{"formula": "CuSbOSe", "sg": "R3m", "case": "under 4 GPa", "xc": "SevenNet-l3i5 (machine-learned potential)", "volume [Å³ per atom]": 17.8}
{"formula": "Ti₆AlSiC₄", "sg": "P-6m2", "case": "uniaxial [1-100] strain of -1%", "xc": "GGA-PBE", "volume [Å³ per atom]": 12.3}
{"formula": "MgCoO2", "sg": "Pmn21", "case": "+1% biaxial strain in the (010) plane", "xc": "GGA-PBEsol", "volume [Å³ per atom]": 11.7}
{"formula": "SrPbHfTiO6", "sg": "I-4", "case": "-2% biaxial strain in the (100) plane", "xc": "GGA-PBE", "volume [Å³ per atom]": 12.9}
{"formula": "MgCdHg3ZnTe6", "sg": "P1", "xc": "r²SCAN", "volume [Å³ per atom]": 33.9}
{"formula": "CrFeSb₈", "sg": "C2/c", "xc": "GGA-PBE", "volume [Å³ per atom]": 27.1}
{"formula": "ZrTiO₄", "sg": "P2₁", "case": "uniaxial [010] strain of -3%", "xc": "PET-OMat-S (machine-learned potential)", "volume [Å³ per atom]": 10.9}
{"formula": "PbMgSSe", "sg": "P3m1", "xc": "GGA-PBE", "volume [Å³ per atom]": 31.1}
{"formula": "Pd₃Nb₂Te₈", "sg": "Pbam", "xc": "optB88-vdW", "volume [Å³ per atom]": 28.6}
{"formula": "hexagonal ReB₂", "case": "under 4 GPa", "xc": "DFT-LDA", "volume [Å³ per atom]": 8.7, "experiment": "ReB2 (P63/mmc) at ambient pressure: volume 9.08 Å³/atom (diffraction)"}
{"formula": "Mg₁₀GeBi", "sg": "C2", "xc": "DFT-LDA", "volume [Å³ per atom]": 21.6}
{"formula": "Suzuki-type Li₆CoCl₈", "xc": "MACE-MPA-0 (machine-learned potential)", "volume [Å³ per atom]": 18.5, "experiment": "volume 17.99 Å³/atom (diffraction)"}
{"formula": "L12 Pt3Mn", "sg": "Pm-3m", "case": "no spin", "xc": "r²SCAN", "volume [Å³ per atom]": 14.2, "experiment": "Pt3Mn (Pm-3m): volume 14.83 Å³/atom (diffraction)"}
{"formula": "Al2SeS", "sg": "P-6m2", "xc": "vdW-DF", "volume [Å³ per atom]": 25.6}
{"formula": "AuAg₉In₂", "sg": "Cmmm", "case": "under 12 GPa", "xc": "r²SCAN", "volume [Å³ per atom]": 16.5}
{"formula": "B2 MgAu", "sg": "Pm-3m", "case": "under 4 GPa", "xc": "GGA-PBEsol", "volume [Å³ per atom]": 16.6, "experiment": "MgAu (Pm-3m) at ambient pressure: volume 17.31 Å³/atom (diffraction)"}
{"formula": "Ca₆BiSiN₂", "sg": "Fm-3m", "xc": "DFT-LDA", "volume [Å³ per atom]": 21.2}
{"formula": "Li4Na2HgPb", "sg": "P4/mmm", "case": "-0.8% biaxial strain in the (001) plane", "xc": "PET-OMAD-S (machine-learned potential)", "volume [Å³ per atom]": 20.2}
{"formula": "2H-GaAs", "xc": "DFT-LDA", "volume [Å³ per atom]": 22.0, "experiment": "GaAs (F-43m): volume 22.59 Å³/atom (diffraction)"}
{"formula": "NiAl₅", "sg": "C2/m", "xc": "PET-OMat-S (machine-learned potential)", "volume [Å³ per atom]": 14.9}
{"formula": "Li₂MgPb", "sg": "P6₃/mmc", "xc": "GGA-PBE", "volume [Å³ per atom]": 22.9, "experiment": "Li2MgPb (Fm-3m): volume 19.49 Å³/atom (diffraction)"}
{"formula": "Ti₂NBr", "sg": "P-6m2", "case": "(0001) biaxial strain, ε = -1%", "xc": "PET-OMat-S (machine-learned potential)", "volume [Å³ per atom]": 13.5}
{"formula": "InAlO₃", "sg": "P6₃/mmc", "case": "(0001) biaxial strain, ε = +1.5%", "xc": "PET-OMAD-S (machine-learned potential)", "volume [Å³ per atom]": 11.1}
{"formula": "Mg6SiSnGe", "sg": "Imm2", "case": "+0.8% biaxial strain in the (010) plane", "xc": "PET-OMat-S (machine-learned potential)", "volume [Å³ per atom]": 23.5}